Calculated properties

DyCoPt (space group P6_3/mmc, hexagonal) by PBE -> volume per atom 19 Å^3/atom
Nb3AsP2 (space group C2, monoclinic) by LDA -> volume per atom 16 Å^3/atom
cubic BaSnO3 (space group Pm-3m), -1.5% biaxial strain in the (111) plane by rigid-ion Morse (force field) -> volume per atom 14 Å^3/atom [experiment: unstrained BaSnO3 (Pm-3m): volume 13.87 Å³/atom (diffraction)]
MnFe2Co2 (space group Imm2, orthorhombic), -3% uniaxial strain along [100] by PBEsol (remark: doubtful) -> volume per atom 10 Å^3/atom
tungsten(VI) sulfide (space group Cmcm, orthorhombic) by PBEsol -> volume per atom 26 Å^3/atom
Sn2BiNbO6 (space group Amm2, orthorhombic) by AM05 -> volume per atom 17 Å^3/atom
Sn3GeSi2N8 (space group Pm, monoclinic), +1% biaxial strain in the (001) plane by PET-MAD-S 1.6 (machine-learned potential) -> volume per atom 14 Å^3/atom
PtNi3Si4 (space group Pm, monoclinic), -1.2% biaxial strain in the (010) plane by GFN1-xTB (tight binding) (remark: doubtful: it relaxed to a cell whose proportions differ from the given one's by over 8%) -> volume per atom 14 Å^3/atom
CuAu-ordered Ga2AsP, -4.5% biaxial strain in the (001) plane by PBE+D3(BJ) -> volume per atom 21 Å^3/atom
Pb2ZrSnO6 (space group P4/mmm, tetragonal) by PBE -> volume per atom 14 Å^3/atom
W3MoS6Se2 (space group P3m1, trigonal), +3% uniaxial strain along [11-20] by optB88-vdW -> volume per atom 19 Å^3/atom
Ba2BiSbO6 (space group Fm-3m), -2% uniaxial strain along [111] by SevenNet-0 (machine-learned potential) -> volume per atom 16 Å^3/atom [experiment: unstrained Ba2BiSbO6 (Fm-3m): volume 15.79 Å³/atom (diffraction)]
bcc cobalt metal by BLYP -> volume per atom 12 Å^3/atom [experiment: Co (Fm-3m): volume 11.13 Å³/atom (291 K, diffraction)]
RbK2Mn2F7 (space group I4/mmm, tetragonal), +1% biaxial strain in the (001) plane by PBE (remark: not the ground state) -> volume per atom 17 Å^3/atom
Pu2C3-type diyttrium tricarbide by r²SCAN -> volume per atom 14 Å^3/atom
CdSnS2 (space group P4mm), at 1 GPa by LDA -> volume per atom 21 Å^3/atom